L10 NiFe [P4/mmm, No. 123] was studied in EAM (force field), where its volume equals 10.3 Å³/atom. Experimentally, it has a volume of 11.49 Å³/atom (diffraction).